Computed values

crystal & space group & system & theory & remark & result & experimental value \\
\hline
orthorhombic Co2NiSi6 & Immm, orthorhombic & - & WC+SOC & - & DOS near E_F (about ±0.2 eV) 0.234 states/eV per atom & - \\
orthorhombic ordered Ge0.375Si0.625 & Amm2, orthorhombic & -2% biaxial strain parallel to (100) & GFN1-xTB (tight binding) & without LO-TO splitting & top zone-centre optical mode 466 cm⁻¹ & - \\
cubic yttrium hexaboride (YB6) & Pm-3m, cubic & - & DFT-r2SCAN & - & DOS near E_F (about ±0.2 eV) 0.117 states/eV per atom; polycrystalline Young's modulus (Hill) 228.1 GPa; elastic constant C11 480.7 GPa; elastic constant C12 28.67 GPa & Young's modulus = 383 GPa \\
cubic Cs2NaFeF6 & Fm-3m, cubic & -4.5% biaxial strain parallel to (001) & DFT-PBEsol & - & atomic volume 15.8 Å3/atom & unstrained Cs2NaFeF6 (Fm-3m): volume = 16.68 Å³/atom (diffraction) \\